When CdSnS (space group P3m1) is calculated with PBEsol, the density of electronic states g(E) within roughly 0.2 eV on either side of the Fermi level is 0.329 states/eV per atom and the mean Fermi speed is 7.872 10⁵ m/s.
When VCoSi (Pnma) is measured, a = 5.941 Å (powder, Guinier X-ray diffraction, on the paper's own axes). We ran r2SCAN on vanadium cobalt silicide (VCoSi) (space group Pnma, #62) and found that its unit cell dimension a is 5.931 Å, its cell length b is 3.516 Å, its length of lattice vector c is 6.771 Å, its crystal density is 6.489 g cm⁻³, its average nearest-neighbour interatomic distance is 2.316 Å and its minimum distance from V to its nearest neighbors is 2.497 Å.